Formula & Symmetry & System & observed & Functional & Remark & Result \\
\hline
triclinic LaNiO$_{4}$ & P$\bar{1}$, triclinic & -2% uniaxial deformation along [001] & - & PET-OMat-S (machine-learned potential) & - & lowest ω$_{opt}$(Γ) (< 0 if imaginary) 92.43 cm^-1 \\
hexagonal MgS (magnesium sulfide) & P6$_{3}$mc, hexagonal & starting from the P63mc structure & MgS (Fm-3m): refractive index = 2.271 (at 589 nm, 298 K) & HSE06+BSE & - & refractive index at λ = 589 nm from the Bethe–Salpeter equation 2.265 \\
tetragonal Tl$_{2}$AsF$_{5}$ & I4mm, tetragonal & - & - & LDA & - & electron band mass 0.56 mₑ \\
tetragonal V$_{2}$Co & I4/mcm, tetragonal & - & - & HSE & - & atomic volume 12.2 Å³/atom \\
hexagonal LiCo$_{6}$P$_{4}$ & P$\bar{6}$m2, hexagonal & - & - & LDA & - & atomic volume 10.6 Å³/atom \\
hexagonal FeAl$_{2}$Si & P6$_{3}$/mmc, hexagonal & - & - & PET-OMat-S (machine-learned potential) & without LO-TO splitting & highest optical phonon frequency at Γ 403 cm^-1 \\
rhombohedral Cd$_{2}$SeTe & R3m, rhombohedral & - & - & ωB97X & - & calculated bandgap 4.96 eV \\
trigonal CaRu$_{2}$S$_{6}$ & P$\bar{3}$1m, trigonal & - & - & MACE-MPA-0 (machine-learned potential) & - & modulus of rigidity (Hill average) 27.93 GPa; Young's modulus (Voigt–Reuss–Hill average) 74.23 GPa; single-crystal elastic constant C11 120.5 GPa; single-crystal elastic constant C12 81.80 GPa; single-crystal elastic constant C13 43.12 GPa; single-crystal elastic constant C33 93.36 GPa \\
orthorhombic AgNCO & Cmcm, orthorhombic & - & a = 3.88, b = 10.752, c = 5.804 Å (crystal structure redetermination, on the paper's own axes), density = 4.107 g/cm³ (orthorhombic, single crystal, X-ray density, X-ray diffraction) & r2SCAN+D3(BJ) & - & lattice parameter a 3.678 Å; b-axis lattice constant 10.94 Å; lattice parameter c 5.831 Å; density 4.243 g cm⁻³; avg. NN distance r$_{NN}$ 1.433 Å; minimum first-shell distance around N 1.176 Å \\
monoclinic LaAuSe$_{2}$ & C2/m, monoclinic & - & - & DD-PBE0 & - & calculated E$_{g}$^dir 1.974 eV \\
trigonal In$_{6}$N$_{3}$PAs$_{2}$ & P31m, trigonal & - & - & PET-MAD-S 1.6 (machine-learned potential) & - & atomic volume 21.0 Å³/atom \\
cubic CaF$_{2}$ (calcium fluoride) & Fm$\bar{3}$m, cubic & (110) biaxial strain, ε = +1% & - & PET-OMat-S (machine-learned potential) & - & strain-induced change in total energy 1.202 meV atom⁻¹; average in-plane stress (tensile positive) 1.337 GPa \\
tetragonal CaAl$_{2}$Te$_{4}$ & I422, tetragonal & - & - & TASK & - & reciprocal of the direction-averaged inverse hole effective mass 0.536 mₑ \\
trigonal CsKZn$_{2}$P$_{2}$ & P$\bar{3}$m1, trigonal & - & - & r²SCAN & - & atomic volume 26.2 Å³/atom \\
rhombohedral Ba₂LaRuO₆ & R3̄ & - & - & PBE0 & not the ground state & total magnetic moment per atom 0.30 μB per atom \\
tetragonal Y$_{2}$NiZn & P4/mmm, tetragonal & - & - & GGA-PBEsol & - & calculated bandgap 0.00 eV \\